Computed values

Calculations on Zn3SeTe2 in I-4m2 (+1.2% uniaxial strain along [001]) with DFT (LDA) yield a theoretical bandgap energy of 0.87 eV.
With GW (G0W0@PBE), we obtain for ordered MoS₁.₅Se₀.₅ in P3m1 (uniaxial strain ε = +0.5% along [11̄00]) (remark: doubtful) a theoretical bandgap energy of 1.12 eV. When MoS1.5Se0.5 (alloy, P63/mmc) is measured, the optical gap is 1.79 eV (1 layer, photoluminescence).
Calculations on RuNiCu in I4mm (uniaxial strain ε = +1% along [100]) with DFT (PBE) yield a density of states within about 0.2 eV of the Fermi energy of 1.292 states/eV per atom, a mean Fermi velocity ⟨vF⟩ of 2.724 10⁵ m/s, a ΔE vs. the undeformed cell of 0.755 meV per atom and a uniaxial stress (tension positive) of 1.767 GPa.
With DFT (PBEsol), we obtain for LaCrGe₂ in Cmcm ([100], [001] shear strain component = +1.12%) a total magnetic moment per atom of 0.83 μB/atom.
With DFT (PBE), we obtain for IrCuAl2 in P4/mmm an elastic stiffness c33 of 197.5 GPa and an elastic stiffness c44 of 107.6 GPa.
With DFT (PBE), we obtain for ordered Cs₀.₅Rb₀.₅MgCl₃ in P6̄m2 (-2% isotropic strain within the (0001) plane) a theoretical bandgap energy of 5.09 eV.
Calculations on ZrSiC₂ in P6₃mc with hybrid DFT (HSE06) yield a theoretical Eg^dir of 1.282 eV.
Calculations on Si₂CO₆ in C2 with PBE0@PBE yield a theoretical bandgap energy of 9.02 eV.
Calculations on a sheet of ordered SnSSe₀.₅Te₀.₅ with hybrid DFT (HSE06) (remark: doubtful: the cells may differ in a second way, such as a distortion that only some of them made, so their differences needn't come from the stated change) yield a work function φ of 5.25 eV.
Calculations on B2 MgAg in Pm-3m with DFT (PBE) yield an atomic volume of 18.4 Å3/atom. When it is measured, the volume is 16.85 Å³/atom (diffraction).
With DFT (r2SCAN), we obtain for α-chromium sesquioxide (-2% isotropic strain within the (101̄0) plane) an atomic volume of 9.5 Å3/atom. Measurements on unstrained Cr2O3 (R-3c) find a volume of 9.64 Å³/atom (298 K, diffraction).
Calculations on TaVO4 in P21/c (on the lattice of TaNbO4) with DFT (PBEsol) (remark: doubtful) yield a max. atomic spin moment ms of 1.728 Bohr magnetons.